Calculated properties

| formula | symmetry | system | method | result | experiment |
|---|---|---|---|---|---|
| AlN | - | - | HISS | calculated E_g (HISS) 6.61 eV; calculated smallest vertical gap relative to the band gap E_g, both from HISS 0.00 eV | band gap 6.2 eV (2H, direct) |
| BCFe6 | Pmc2_1, orthorhombic | (011) surface plane | r2SCAN | surface energy 2.45 J m⁻² | - |
| O2Ti-II | Pbcn, orthorhombic | - | HSE06 | calculated E_gap 4.19 eV | O2Ti (Pbcn): band gap 3.18 eV (powder, nanostructure, valence-loss EELS and UV-VIS diffuse reflectance) |
| calcite-type AlBO3 | - | - | r2SCAN | density 3.60 g/cm3; formation energy ΔE_cp relative to the most competing phases 2 meV per atom; E_coh 6.62 eV atom⁻¹ | - |
| CoF6Mg | R-3, rhombohedral | - | HSEsol | calculated smallest direct gap 3.09 eV; density 3.24 g/cm3; formation energy ΔE_cp relative to the most competing phases 47 meV per atom | - |
| AgNiO6Pd2 | C2/m, monoclinic | - | r2SCAN | shear modulus μ 27 GPa; Young's modulus 72 GPa | - |
| Na5VO5 | Pbcm | temperature: 300 | HSE06 | lattice part of the thermal conductivity parallel to c at room temperature (Boltzmann transport theory, HSE06 hybrid DFT) 1.99 W m-1 K-1 | - |
| La3FeO6 | Cmc21 | - | r2SCAN+U, with HSE06's ε∞ | static dielectric constant 17.2 | - |